Task: estimate the PET-OMAD-S (machine-learned potential) result for CGe₃NbSi₃ (Amm2).
Answer: energy of formation 0.2 eV/atom

Q: What does DFT (r2SCAN) give for AsBaRh₂ (R3̄m)?
A: The volume is 22 Å³/atom.

Task: estimate the r2SCAN+rVV10 result for AuIn₄Pd (P4/mmm).
Answer: density of states within about 0.2 eV of the Fermi level 0.317 states/eV per atom

Q: What does r2SCAN-L give for InSn₂Zr (P4/mmm)?
A: The density of states within about 0.2 eV of the Fermi level is 0.712 states/eV per atom and the mean Fermi velocity is 5.491 10⁵ m/s.

Task: estimate the BEEF-vdW result for Ca₂CoO₃ (Immm).
Answer: volume 13 Å³/atom
Measurements on Ca2CoO3 (Cm) find a volume of 19.71 Å³/atom (diffraction).

Q: What does PBEsol+D3(BJ) give for Ba2ZnH6 (P-3m1) (+2.4% biaxial strain in the (0001) plane)?
A: The energy relative to the unstrained cell is 5.005 meV/atom and the mean in-plane stress, positive in tension is 2.760 GPa.

Q: What does r2SCAN+D3(BJ) give for AsClSe (P3m1) (biaxially strained by +1.5% in the (0001) plane)?
A: The volume is 24 Å³/atom.

Task: estimate the DFT (r2SCAN) result for ordered Zn₀.₂₅Cd₀.₅Hg₀.₂₅S₀.₇₅Se₀.₂₅ (Pm).
Answer: mean electron mass 0.11 m_e

Task: estimate the DFT (r2SCAN) result for AgF₆K (R3̄m) (under 4.5 GPa) (remark: without LO-TO splitting).
Answer: top optical phonon 648 cm-1

Task: estimate the DFT (r2SCAN) result for Cs2TeI6 (Fm-3m).
Answer: volume 47 Å³/atom

Q: What does PET-OMat-S+D3(BJ) (machine-learned potential) give for Ge₂N₈PbSi₃ (R3̄m)?
A: The shear modulus (Hill average) is 161.8 GPa, the Young's modulus (Hill average) is 386.4 GPa, the elastic constant C11 is 471.0 GPa, the elastic constant C12 is 103.9 GPa, the elastic constant C13 is 78.62 GPa and the elastic constant C33 is 431.6 GPa.

Q: What does WC give for In₄NP₃ (P4̄3m)?
A: The density of states within about 0.4 eV of the Fermi level is 0.146 states/eV per atom.

Q: What does hybrid DFT (HSE06) give for CuMgPd₂ (P4/mmm)?
A: The volume is 14 Å³/atom.

Q: What does DFT (LDA) give for Ti4Pt (R-3m)?
A: The density of states within about 0.2 eV of the Fermi level is 1.403 states/eV per atom.

Q: What does PET-MAD-S 1.6 (machine-learned potential) give for Lu2SbTe (R3m)?
A: The volume is 28 Å³/atom.

Task: estimate the PBEsol+DMFT result for dimanganese arsenide (Mn₂As) (P4/nmm) (+2% [100] uniaxial strain).
Answer: largest lasting moment of a d shell in the paramagnet 3.679 μB and largest instantaneous moment of a d shell 3.803 μB

Q: What does DFT (r2SCAN) give for SSnTe (C2/m)?
A: The density of states within about 0.2 eV of the Fermi level is 0.160 states/eV per atom.

Task: estimate the AM05+SOC result for Fe2AlGa3O8 (R-3m) (remark: not the ground state).
Answer: density of states within about 0.4 eV of the Fermi level 0.438 states/eV per atom, largest spin moment on one atom 3.481 μB and largest orbital moment on one atom, in size 0.109 μB

Task: estimate the DFT-PBEsol result for AsCa₄OP (I4mm).
Answer: volume 22 Å³/atom

Q: What does DFT (r2SCAN) give for Al₂AsIn₄Sb₅ (P3m1)?
A: The lattice constant a is 4.496 Å, the lattice constant c is 22.00 Å, the density is 5.161 g/cm³ and the mean distance to the nearest neighbour is 2.707 Å.

Task: estimate the DFT-PBEsol result for face-centered cubic silver (-0.8% [111] uniaxial strain).
Answer: resistivity from phonons at 300 K (in the basal plane) 1.621 μΩ cm, resistivity from phonons at 300 K (along c) 1.595 μΩ cm, electron-phonon coupling constant λ 0.122 and electrons' mean free path at 300 K 53.51 nm
Experimentally, unstrained Ag (Fm-3m) has a resistivity of 1.59 μΩ cm (bulk), a resistivity of 1.59 μΩ cm (DC) and an electron–phonon coupling constant of 0.1 (empirical, from tunnelling, Tc and specific heat).

Q: What does DFT-PBEsol give for ordered In₀.₇₅Al₀.₂₅Sb (R3m)?
A: The volume is 33 Å³/atom.

Task: estimate the DFT-PBEsol result for Cd₂SeTe₂Zn (Imm2).
Answer: energy of formation -0.4 eV/atom

Q: What does MACE-MPA-0 (machine-learned potential) give for L10 CrPt?
A: The volume is 14 Å³/atom.